First-principles data

Within LDA (VWN), RhPt2Sn2 in P-3m1 (on the lattice of RhPt2Ga2) is found to have a N(E) within ~0.2 eV of EF of 0.618 states/eV per atom.
Within hybrid DFT (HSE06), MnCoScGe2 in F222, No. 22 is found to have a magnetization M of 1.1 Bohr magnetons per atom.
Cd2YSbO6 in R3, No. 146 (lattice fixed to that of YCd2BiO6) was studied in hybrid DFT (HSE06) (remark: without LO-TO splitting), where its highest Γ-point phonon frequency equals 674 cm⁻¹.
ordered Cd0.2Zn0.8Se in R3m, No. 160 was studied in TPSSh, where its calculated min. direct gap equals 1.726 eV. In experiments on Cd0.2Zn0.8Se (alloy, zincblende, F-43m), the band gap is 2.37 eV (film, 300 K, spectroscopic ellipsometry).
Within DFT-PBEsol, VGa in Cmmm (remark: doubtful: it relaxed to a cell whose proportions differ from the given one's by over 8%) is found to have a N(E) within ~0.2 eV of EF of 0.707 states/eV per atom, a Fermi-surface average of vF of 4.027 10⁵ m/s, an isotropic shear modulus μ (Hill approximation) of 67.77 GPa, a VRH Young's modulus of 178.9 GPa, a polycrystalline Poisson's ratio ν (Hill average) of 0.320 and a vL (polycrystal) of 5.871 km s⁻¹.
Within rev-vdW-DF2, SnPtTe3S in P3m1, No. 156 (remark: without LO-TO splitting) is found to have a highest Γ-point phonon frequency of 217 cm⁻¹.
RhYLaGe in Amm2, No. 38 was studied in DFT-PBEsol, where its atomic volume equals 23 A^3/atom.
Ni4RhTa in F-43m, No. 216 (ε_biax = -1.5% in the (001) plane) was studied in r²SCAN+rVV10, where its N(E) within ~0.2 eV of EF equals 0.995 states/eV per atom, its ΔE vs. the undeformed cell equals 7.884 meV/atom and its mean in-plane stress σ∥ (positive = tensile) equals -7.385 GPa.
RuPtTi2Si2 in Pmn21, No. 31 was studied in DFT (r2SCAN), where its N(E) within ~0.4 eV of EF equals 0.627 states/eV per atom.
Sc2CaO4 in Cmcm, No. 63 was studied in GW (G0W0@r²SCAN), where its calculated min. direct gap equals 5.174 eV.
Within AM05, BaAg3Ga in I4mm is found to have a N(E) within ~0.4 eV of EF of 0.481 states/eV per atom.
Al3NiPt2 in R3m, No. 160 (ε_biax = +0.5% in the (11-20) plane) was studied in hybrid DFT (HSE06), where its atomic volume equals 16 A^3/atom.